| formula | space group | system | theory | volume [Å³/atom] | experimental value |
|---|---|---|---|---|---|
| Cu2S2Se2SiZn | C2 | - | DFT (PBEsol) | 19 | - |
| Al2BiO6Sc | R3 | - | PET-OMAD-S (machine-learned potential) | 10 | - |
| Ga2O3 | P6_3/mmc | - | r2SCAN meta-GGA | 10 | Ga2O3 (C2/m): volume = 10.44 Å³/atom (273 K, diffraction) |
| Sc2Se4Sn | C2/m | - | HSE06 hybrid DFT | 27 | - |
| GeO8Si3 | Pmmm | - | r2SCAN meta-GGA | 8 | - |
| MgPbV | P4/nmm | under 4 GPa | HSE12s+SOC | 19 | - |
| SnSi2Ge3 | P3m1 | - | PET-OMat-S (machine-learned potential) | 25 | - |
| MoNbW4 | C2/m | - | r2SCAN meta-GGA | 16 | - |
| AlInLi2S2Se2 | P1 | - | rev-vdW-DF2 | 23 | - |
| SrAgZn2Al | Imm2 | - | DFT-LDA | 20 | - |
| C6CdCs2FeN6 | Fm-3m | - | r2SCAN meta-GGA | 19 | - |
| anti-CdCl2-type CY2 | - | -0.8% (0001) biaxial strain | r2SCAN meta-GGA | 23 | unstrained CY2 (R-3m): volume = 22.71 Å³/atom (diffraction) |
| Al6BaCu | P4/mmm | - | DFT (PBEsol) | 20 | - |
| Mg3S3SeZn | R3m | +1.5% (11-20) biaxial strain | r2SCAN meta-GGA | 23 | - |
| AgAlTe2 | I-42d | - | r2SCAN meta-GGA | 31 | volume = 29.31 Å³/atom (diffraction) |
| Ag2AlF6K | Fm-3m | - | DFT (PBEsol) | 15 | - |
| AsCa2Cu2Sb | P-6m2 | - | HSE06 hybrid DFT | 22 | - |
| PtTi3 | Pm-3n | - | HSE03 | 16 | volume = 15.91 Å³/atom (diffraction) |
| LiCdSb | F-43m | - | DFT-LDA | 23 | - |
| Al2B | P-3m1 | - | BEEF-vdW | 14 | - |
| C3N2Ti6 | C2/m | - | r²SCAN+SOC | 11 | - |
| GaNiO3 | P6_3/mmc | +0.5% (11-20) biaxial strain | HSE06 hybrid DFT | 10 | - |
| Hg3MgS5Zn | R3m | - | HSE12s+SOC | 24 | - |
| Al2InN4Sc | P2/m | - | HSE06 hybrid DFT | 10 | - |